In3BiTe in P21/m by r2SCAN+rVV10 → atomic volume 31.9 Å³/atom
Mg2Nb2O7 in C2/m by DFT-r2SCAN → energy of the self-trapped electron level below the conduction band edge 2.00 eV, energy gain on self-trapping of an excess electron 0.75 eV, EST (electron localised on a metal or metalloid) 0.75 eV
PbSn3(102) slab in P-4m2 by r2SCAN+rVV10 → surface energy 0.66 J/m²
Y6Al3O2 in I4/mmm by r2SCAN+rVV10 → formation energy -1.35 eV/atom
Ca3SbBO3 in P63/mmc, carriers: electrons by HSE06 with spin-orbit coupling where it matters, over all directions → me* 0.66 m₀
Ba2Cu2ThTe5 in C2/m by DFT-r2SCAN → bulk modulus B0 37 GPa
ordered CuGa0.5Al0.5Te2 in I-4 by DFT-r2SCAN → net spin moment 0.00 Bohr magnetons per atom
Pd7Ge in Fm-3m by DFT-r2SCAN → net spin moment 0.00 Bohr magnetons per atom
Mg2Sc3TiS8 in R-3m by DFT-r2SCAN (remark: with most of the surface rearranged) → elongation ratio of the Wulff shape 1.02, degree of flatness of the equilibrium particle shape 1, average surface energy γ_avg of the Wulff particle 0.73 J/m², formation energy of a 5 nm nanoparticle -1.808 eV/atom
Y2ZrPd3Al3(031) slab in Amm2 by r2SCAN+rVV10 → surface energy 1.71 J/m²
SrBiO2Cl in Cmcm by DD-r2SCANH with spin-orbit coupling → computed band-gap energy 5.31 eV; vs measured: band gap = 3.5 eV (powder)
Ni2Te4Br(010) slab in Cmcm by r2SCAN+rVV10 → surface energy 0.19 J/m²
Cs3SbI in C2/m by r2SCAN+rVV10 → shear modulus μ 5 GPa, E-modulus 12 GPa
Ni7O8 in Fm-3m by DFT-r2SCAN → bulk modulus B0 194 GPa
Fe2Co2Al in R-3m by DFT-r2SCAN (remark: 66% if the elements aren't told apart) → surface area fraction of the dominant form on the equilibrium crystal shape 34 %
SbTeSe4 in P2/m by optB86b-vdW → formation energy -0.08 eV/atom
Cr2Rh3(105) slab in I4/mmm by r2SCAN+rVV10 → surface energy 2.46 J/m²
PbTeSe3 in Pnma by r2SCANh → net spin moment 0.00 Bohr magnetons per atom
Ga2SnTe in I-42d by HSE06+D3 → net spin moment 0.00 Bohr magnetons per atom
Cs2Mo3O10(110) slab in C2/c by DFT-r2SCAN → surface energy 0.15 J/m²
Fe11Co5 in P4/mmm, neutral Fe vacancy (VFe), Fe-rich conditions by DFT-r2SCAN → defect formation energy 1.84 eV
La16MgPd15Sb32 in I-42m by r2SCAN+rVV10 → shear modulus μ 30 GPa, E-modulus 78 GPa
Sr2GaPbN in P21/m by DFT-r2SCAN → formation energy -0.74 eV/atom
YAl3C3 in P63/mmc by DFT-r2SCAN → bulk modulus B0 168 GPa
FeCo6Al5(010) slab in Cmmm by RPBE → surface energy 1.81 J/m²
Lu7Ni2Te2 in Imm2 by DFT-r2SCAN → bulk modulus B0 69 GPa
AgCd2InS4 in Cm by HSE06+D3 → formation energy -0.61 eV/atom
carbon dioxide-I by r2SCAN+rVV10 → shear modulus μ 6 GPa, E-modulus 16 GPa; vs measured: Young's modulus = 13.12 GPa (solid, 80 K)
Sc5Al in Cmmm by DFT-r2SCAN → shear modulus μ 41 GPa, E-modulus 101 GPa
La4ThN4 in R-3m by DFT-r2SCAN → calculated density 7.46 g/cm³, ΔE vs. competing phases 6 meV atom⁻¹, cohesive energy per atom 5.98 eV/atom, total density of states (TDOS) at EF 0.35 per eV per atom
Al2Te5 in C2/m by DFT-HSE06 → computed direct band gap 1.85 eV, computed electronic band gap Eg with SOC included 1.39 eV
ZnAu2F8 in P21/c by DFT-r2SCAN → bulk modulus B0 26 GPa